{"compound": "monoclinic indium gallium sulfide InGaS3", "space_group": "C2/m, no. 12", "system": "biaxial ε_∥ = -0.5%, (001) plane", "method": "r²SCAN", "unit-cell edge length a [angstrom]": 16.38, "b-axis length [angstrom]": 3.755, "length of lattice vector c [angstrom]": 7.206, "density [g/cm^3]": 4.299, "average distance from each atom to its closest neighbor [angstrom]": 2.336, "distance from indium to the closest atom in its first coordination shell [angstrom]": 2.548}
{"compound": "tetragonal copper manganese gallium selenide Cu2MnGaSe4", "space_group": "I-4, no. 82", "method": "GGA-PBEsol", "unit-cell edge length a [angstrom]": 5.522, "length of lattice vector c [angstrom]": 11.19, "density [g/cm^3]": 5.525, "average distance from each atom to its closest neighbor [angstrom]": 2.389, "distance from gallium to the closest atom in its first coordination shell [angstrom]": 2.428, "first-shell Ga bond distance (max.) [angstrom]": 2.428}
{"compound": "Mg2AsBr", "space_group": "R3m", "system": "at 2 GPa", "method": "GGA-PBE", "unit-cell edge length a [angstrom]": 4.357, "length of lattice vector c [angstrom]": 20.13, "density [g/cm^3]": 3.062, "average distance from each atom to its closest neighbor [angstrom]": 2.547}
{"compound": "rhombohedral B6O", "space_group": "R-3m, no. 166", "system": "uniaxial [0001] strain of -3%", "method": "r²SCAN", "unit-cell edge length a [angstrom]": 5.389, "length of lattice vector c [angstrom]": 11.91, "density [g/cm^3]": 2.689, "average distance from each atom to its closest neighbor [angstrom]": 1.565, "distance from oxygen to the closest atom in its first coordination shell [angstrom]": 1.495, "first-shell O bond distance (max.) [angstrom]": 1.495, "experiment": "unstrained B6O (R-3m): a = 5.367, c = 12.325 Å, density 2.601 g/cm³"}
{"compound": "monoclinic ordered W0.125Mo0.875", "space_group": "P2/m, no. 10", "system": "biaxial ε_∥ = +2.4%, (100) plane", "method": "LDA", "unit-cell edge length a [angstrom]": 2.646, "b-axis length [angstrom]": 9.038, "length of lattice vector c [angstrom]": 5.299, "density [g/cm^3]": 11.40, "average distance from each atom to its closest neighbor [angstrom]": 2.646, "distance from tungsten to the closest atom in its first coordination shell [angstrom]": 2.646}
{"compound": "CeGa2Al2", "space_group": "I4/mmm", "method": "GGA-PBE", "unit-cell edge length a [angstrom]": 4.190, "length of lattice vector c [angstrom]": 11.26, "density [g/cm^3]": 5.605, "average distance from each atom to its closest neighbor [angstrom]": 2.691}
{"compound": "trigonal ordered Sn0.125Ge0.25Si0.625", "space_group": "P3m1, no. 156", "system": "biaxial ε_∥ = -1.6%, (0001) plane", "method": "r²SCAN", "unit-cell edge length a [angstrom]": 3.902, "length of lattice vector c [angstrom]": 13.21, "density [g/cm^3]": 3.856, "average distance from each atom to its closest neighbor [angstrom]": 2.397, "distance from germanium to the closest atom in its first coordination shell [angstrom]": 2.393, "first-shell Ge bond distance (max.) [angstrom]": 2.525}
{"compound": "LiH2OCl", "space_group": "Cmcm", "method": "GGA-PBE", "unit-cell edge length a [angstrom]": 7.708, "b-axis length [angstrom]": 7.811, "length of lattice vector c [angstrom]": 7.651, "density [g/cm^3]": 1.742, "average distance from each atom to its closest neighbor [angstrom]": 1.443, "distance from lithium to the closest atom in its first coordination shell [angstrom]": 2.022, "experiment": "a = 7.626, b = 7.711, c = 7.659 Å (173 K, diffraction, on the paper's own axes); LiH2OCl (tetragonal): density 1.73 g/cm³"}
{"compound": "monoclinic MgGeO3", "space_group": "C2/m, no. 12", "system": "biaxial ε_∥ = +1.5%, (001) plane", "method": "GGA-PBEsol", "unit-cell edge length a [angstrom]": 11.21, "b-axis length [angstrom]": 2.993, "length of lattice vector c [angstrom]": 6.386, "density [g/cm^3]": 4.671, "average distance from each atom to its closest neighbor [angstrom]": 1.870, "distance from germanium to the closest atom in its first coordination shell [angstrom]": 1.744, "experiment": "unstrained MgGeO3 (ilmenite, R-3): density 4.97 g/cm³"}
{"compound": "monoclinic ruthenium palladium nickel silicide Ru6PdNiSi4", "space_group": "Pm, no. 6", "method": "GGA-PBE", "unit-cell edge length a [angstrom]": 5.291, "b-axis length [angstrom]": 4.011, "length of lattice vector c [angstrom]": 7.445, "density [g/cm^3]": 9.291, "average distance from each atom to its closest neighbor [angstrom]": 2.440, "lattice angle β of the conventional cell [deg]": 90.28}
{"compound": "rhombohedral La-Ag-Zn-Ga compound La2Ag4ZnGa", "space_group": "R-3m, no. 166", "method": "LDA", "unit-cell edge length a [angstrom]": 4.994, "length of lattice vector c [angstrom]": 22.91, "density [g/cm^3]": 8.498, "average distance from each atom to its closest neighbor [angstrom]": 2.765}
{"compound": "O3-NiO2", "system": "biaxial ε_∥ = -1.2%, (0001) plane", "method": "PBE+D3(BJ)", "unit-cell edge length a [angstrom]": 2.781, "length of lattice vector c [angstrom]": 14.41, "density [g/cm^3]": 4.680, "average distance from each atom to its closest neighbor [angstrom]": 1.871, "distance from oxygen to the closest atom in its first coordination shell [angstrom]": 1.871, "first-shell O bond distance (max.) [angstrom]": 1.871}